Simulation summary

2-MnP4 by revPBE+D3 => calculated electronic band gap 0.53 eV [measured: MnP4 (monoclinic 8-layer (8L), C2/c): band gap 0.28 eV (single crystal, thermal gap, twice the resistivity activation energy, resistivity vs temperature)]
orthorhombic CrC6O6 (space group Pnma) by PBE+D3 (remark: D3 may have made this false) => volume 15.6 Å³ per atom [measured: volume 14.88 Å³/atom (11 K, diffraction)]
tetragonal Sr2CuO2Cl2 (space group I4/mmm) by revPBE (remark: it relaxed far from the starting structure) => m_spin(Cu) 0.00 μB [measured: ordered moment 0.34 μB (K2NiF4 type, single crystal, for Cu, 10 K, neutron diffraction)]
SnNb2O6 (space group C2/c) by r²SCAN => calculated minimum direct band gap 2.06 eV
rutile ZnF2 (space group P42/mnm) by LAK => formation energy from the elements -2.77 eV/atom [measured: formation enthalpy -764 kJ/mol, or -2.64 eV/atom (298 K, thermochemical tables)]
paramelaconite (Cu4O3) by BLYP (remark: in its own antiferromagnetic order) => net magnetic moment μ 0.00 μB per atom
Rb(H2SeO3)(HSeO3) (space group P212121), on the r2SCAN structure by CAM-B3LYP => calculated electronic band gap 8.81 eV [measured: optical gap 4.84 eV (single crystal, 293 K, optical absorption edge)]
calcium ferrite-type SrIn2O4 by HSE06+D3 => calculated electronic band gap 3.69 eV [measured: band gap 3.67 eV (orthorhombic, powder, diffuse reflectance)]
211 MAX phase V2AlC by HSE => isotropic shear modulus 139 GPa, isotropic Young's modulus 337 GPa, Poisson's ratio (polycrystalline average) 0.213, elastic stiffness coefficient c11 364 GPa, elastic stiffness coefficient c12 91.7 GPa, elastic stiffness coefficient c13 126 GPa [measured: shear modulus 116 GPa (polycrystal, ultrasonic speeds of sound), Young's modulus 235 GPa, Poisson's ratio 0.2 (211 MAX phase)]
1T-TiSe2 by PBE+D3, Reuss's bound, as under hydrostatic pressure => bulk modulus K 41 GPa
HfPtSn (space group F-43m) by PBE+D3 => calculated electronic band gap 0.92 eV
SrFe2As2 (space group I4/mmm) by r²SCAN+rVV10 => cohesive energy 4.23 eV/atom
zircon-type LuVO4, geometry optimized with r2SCAN by PBE0 => calculated electronic band gap 5.24 eV [measured: band gap 3.79 eV (normal-incidence reflectance maximum)]
AlCl3 (space group C2/m) by rVV10 => cell length a 5.985 Å, unit-cell edge length b 10.356 Å, length of lattice vector c 6.101 Å, beta 108.65 deg [measured: a = 5.914, b = 10.234, c = 6.148 Å (diffraction structure refinement, on the paper's own axes)]
C14 HfAl2 (space group P63/mmc) by r²SCANh => volume 17.1 Å³ per atom
monoclinic NaSmP2S6 (space group P21/c) by HSE06+D3 (remark: 4f levels left out) => calculated minimum direct band gap 3.89 eV
BiPS4 (space group Ibca) by r²SCAN-L => cell length a 11.198 Å, unit-cell edge length b 10.679 Å, length of lattice vector c 19.791 Å [measured: a = 10.601, b = 11.112, c = 19.661 Å (diffraction, on the paper's own axes)]
beta-brass (CuZn) (space group Pm-3m) by HSEsol => cell length a 2.921 Å [measured: a = 2.94 Å (β-brass, CsCl type, 298 K)]
monoclinic Ba2ZnV2O8 (space group P21/c) by vdW-DF3-opt2 => volume 15.1 Å³ per atom [measured: volume 15.12 Å³/atom (diffraction)]
calcite-type CdCO3 by r²SCAN0 => bulk modulus K 112 GPa [measured: bulk modulus 97 GPa (calcite structure, powder, 300 K, high-pressure energy-dispersive XRD)]
double perovskite Ca3WO6 by HSE06+D3 => calculated minimum direct band gap 5.01 eV
cubic BaF2 by HSEsol => isotropic shear modulus 27.3 GPa, isotropic Young's modulus 71.6 GPa, Poisson's ratio (polycrystalline average) 0.314, elastic stiffness coefficient c11 99.5 GPa, elastic stiffness coefficient c12 46.5 GPa, elastic stiffness coefficient c13 46.5 GPa [measured: shear modulus 25 GPa (cubic, polycrystal, 293 K), Young's modulus 65 GPa, Poisson's ratio 0.307 (298 K, Hill average of single-crystal elastic constants), C11 91.99 GPa (single crystal, 298 K), C12 41.8 GPa (single crystal, 298 K)]
kieserite-type FeSO4·H2O by BEEF-vdW (remark: in its own antiferromagnetic order) => net magnetic moment μ 0.00 μB per atom
parascandolaite (KMgF3) by r²SCANh => cell length a 3.971 Å [measured: a = 3.99 Å (293 K, powder X-ray diffraction)]
monoclinic KPb2Cl5 (space group P21/c), lattice parameters and atomic positions from r2SCAN+rVV10 by G0W0 from r²SCAN, plus r²SCAN's shift by spin-orbit coupling (remark: it relaxed far from the starting structure) => calculated electronic band gap 4.96 eV [measured: band gap 4.79 eV (monoclinic)]
orthorhombic Ba4Ru3O10 (space group Cmce) by DFT-LDA => bulk modulus K 125 GPa [measured: bulk modulus 113.3 GPa (X-ray diffraction to 5.4 GPa)]
monoclinic La2Ti2O7 by vdW-DF-cx => calculated minimum direct band gap 2.88 eV [measured: band gap 3.8 eV (monoclinic perovskite)]
C40 CrSi2 by GGA-PBE => volume 11.9 Å³ per atom [measured: volume 12.02 Å³/atom (diffraction)]
ErPdSb (space group F-43m) by PBE+D3 => volume 22.7 Å³ per atom
tetragonal BaMoO4 by PBE+U => ε∞ 3.50
CsCl-type PdAl by RPBE => volume 14.9 Å³ per atom
GaP by SCAN => volume 20.2 Å³ per atom [measured: volume 20.24 Å³/atom (diffraction)]